Simulation summary

## Al₄Mg₈Sr in I4/mmm, no. 139, (1 0 0) surface plane
r2SCAN results
remark: on the SrMg4 side of (100), next to Mg and Sr
dissociation barrier of adsorbed H₂ (r2SCAN): 0.60 eV
H₂ dissociation barrier starting from the gas-phase molecule at the r2SCAN level: 0.501 eV
r2SCAN energy of H₂ fragments coadsorbed on neighboring sites: -0.82 eV
E_TS for H₂ dissociation in r2SCAN: 0.50 eV

## Ru₂ThP₂ in Pnma, no. 62
r2SCAN results
compression modulus: 198 GPa

## Cr₂B₃ in Cmcm, no. 63, (1 3 1) surface plane
r2SCAN results
E_ad of H using r²SCAN: -0.63 eV
E_ad of Cl using r²SCAN: -1.44 eV
difference in adsorption energies (H minus Cl) at the r²SCAN level: 0.81 eV

## In₁₁Y₁₂SbS₃₆ in Pm, no. 6
HSE06+D3 results
E_f: -1.45 eV atom⁻¹

## La4SnTe3 in Pm-3m
r2SCAN+rVV10 results
net spin moment: 0.00 μB/atom

## Zr₃₆Li in P-6m2, no. 187, spin-paired calculation
r2SCAN results
volume per atom: 23.3 Å³/atom

## tetradymite-type Bi₂Te₂Se in R-3m, no. 166
HSE06 results
calculated E_g^dir: 0.76 eV
expt.: band gap 0.3 eV (kawazulite, rhombohedral tetradymite-type, single crystal, 295 K, infrared reflectance with Kramers-Kronig analysis)

## GaCoFe₃ in R-3m, no. 166
r2SCAN results
compression modulus: 168 GPa

## Mg24Zn7TiTe32 in P-43m
r2SCAN+rVV10 results
E_f: -0.89 eV atom⁻¹

## AlPd₅ in Pnma, no. 62
r2SCAN results
elongation of the Wulff shape: 1.02
flatness of the Wulff construction: 1
Wulff area fraction of the main facet family: 29 %
Wulff-shape surface energy Σγ_hkl A_hkl/ΣA_hkl: 1.63 J m⁻²
formation energy ΔE_f for a 5 nm crystallite: -0.274 eV atom⁻¹
sphericity of the Wulff shape: 0.95

## RhNiLa₂ in Amm2, no. 38
r2SCAN results
E_f: -0.53 eV atom⁻¹

## Ti9In3O2 in C2/m
r2SCAN results
volume per atom: 15.7 Å³/atom

## InAg₄Mg₃ in R-3m, no. 166
r2SCAN results
E_f: -0.19 eV atom⁻¹

## Sr₃CaMg₈P₈O₃₂ in P-3, no. 147
PBE0 results
calculated electronic band gap: 7.43 eV

## MoBa₂O₄ in I4/mmm, no. 139
r2SCAN+rVV10 results
compression modulus: 131 GPa

## VTi₂Si₂ in P4/mbm, no. 127
r2SCAN results
remark: the magnetic order is undecided
largest site-resolved magnetic moment: 0.59 μB
μ_0M: 0.00 T
magnitude of the spin polarisation P at the Fermi energy: 0.00 %
energy of the lowest non-ferromagnetic order relative to the ferromagnetic state: -3 meV per magnetic atom

## GaSr₂SbO₆ in I4/m, no. 87
r2SCAN+rVV10 results
net spin moment: 0.00 μB/atom

## Rh₆Nb₇ in R-3m, no. 166, (11-20) surface plane
r2SCAN results
work function: 4.21 eV

## Ga₄CdAs₄S in R3m, no. 160
HSE06 results
calculated electronic band gap: 1.13 eV

## Zn₂Ta in P6₃/mmc, no. 194
r2SCAN results
formation energy of the most stable exchange antisite pair: 2.27 eV

## Ni₆Gd₃Si₂ in Im-3m, no. 229
r2SCAN results
largest site-resolved magnetic moment: 7.06 μB
μ_0M: 0.00 T
magnitude of the spin polarisation P at the Fermi energy: 0.00 %
energy of the lowest non-ferromagnetic order relative to the ferromagnetic state: -11 meV per magnetic atom

## Ce2ThB6C3 in R-3m
r2SCAN results
E_f: -0.61 eV atom⁻¹

## orthorhombic sodium tantalate in Pnma, no. 62, (1 0 1) surface plane
r2SCAN results
surface energy per unit area: 1.10 J m⁻²

## Mg₄TeS₃ in Pm-3m, no. 221
r2SCAN results
net spin moment: 0.00 μB/atom